First-principles data

optB88-vdW gives Cs2NaCaF6 (Fm-3m) (at 6 GPa) a calculated VBM–CBM gap of 0.00 eV.
HSE06 hybrid DFT predicts that B5N2SbPAs (Cm) has a calculated VBM–CBM gap of 0.00 eV.
rev-vdW-DF2 predicts that La2PdCuGe2 (P-6m2) has a calculated VBM–CBM gap of 0.00 eV.
HSE06 hybrid DFT gives Zn2HgAsI3 (Pm) (+2.4% biaxial strain in the (010) plane) a calculated VBM–CBM gap of 1.55 eV.
DFT (PBEsol) predicts that ordered Sr0.2Ca0.8O (C2/m) (-1.6% biaxial strain in the (001) plane) has a calculated VBM–CBM gap of 3.39 eV.
evGW@r2SCAN predicts that Rb4HCl2Br (P2/m) (-1% uniaxial strain along [100]) has a calculated VBM–CBM gap of 6.98 eV.
DFT-LDA predicts that LaPtCu4 (P-6m2) has a calculated VBM–CBM gap of 0.00 eV.
r2SCAN meta-GGA gives Tl3H2Cl (Immm) (at 1.5 GPa) a calculated VBM–CBM gap of 0.00 eV.
HSE06 hybrid DFT predicts that Mg2PN3 (Cmc21) (+1% biaxial strain in the (100) plane) has a calculated VBM–CBM gap of 4.97 eV. Measurements on unstrained Mg2PN3 (Cmc21) find a band gap of 5.3 eV (powder, N K-edge X-ray emission and absorption spectroscopy).
DFT-LDA gives Ni2GaAl (P4/mmm) a calculated VBM–CBM gap of 0.00 eV.
SOGGA predicts that SnGe4C (I-4m2) (at 2 GPa) has a calculated VBM–CBM gap of 0.00 eV.
rev-vdW-DF2 predicts that InOCl (Pmmn) has a calculated VBM–CBM gap of 2.29 eV.
DSH gives LiHgBiF6 (P3) a calculated VBM–CBM gap of 6.64 eV.
RS-DDH gives ordered CsCl0.2I0.8 (Immm) (on the lattice of Rb5ClI4) a calculated VBM–CBM gap of 6.49 eV.
HSE06 hybrid DFT predicts that Zr4CuSnC2 (P-6m2) has a calculated VBM–CBM gap of 0.00 eV.
HSE06 hybrid DFT predicts that AlRhF6 (R-3) has a calculated VBM–CBM gap of 4.38 eV.
HISS gives HfVGa (Imma) a calculated VBM–CBM gap of 0.00 eV.
optB88-vdW predicts that ordered InSe0.75S0.25 (R3m) (-1% uniaxial strain along [11-20]) has a calculated VBM–CBM gap of 0.46 eV.
SCAN0 gives Na3TeF (Pm-3m) (+3.6% uniaxial strain along [111]) a calculated VBM–CBM gap of 4.19 eV.
rev-vdW-DF2 predicts that AgLaY (Cmcm) has a calculated VBM–CBM gap of 0.00 eV.
r2SCAN meta-GGA gives SrAgRhH6 (F-43m) (on the lattice of CaAgRhH6) a calculated VBM–CBM gap of 2.66 eV.
r2SCAN+D3(BJ) predicts that YScInGaN4 (Pm) has a calculated VBM–CBM gap of 1.33 eV.
PBEsol+SOC gives Ni2CuZn (C2/m) (on the lattice of Ir2CuZn) a calculated VBM–CBM gap of 0.00 eV.
rMS-RPBEl predicts that LaLuV2O8 (I-4m2) (+1% biaxial strain in the (001) plane, other dimensions held) has a calculated VBM–CBM gap of 3.22 eV.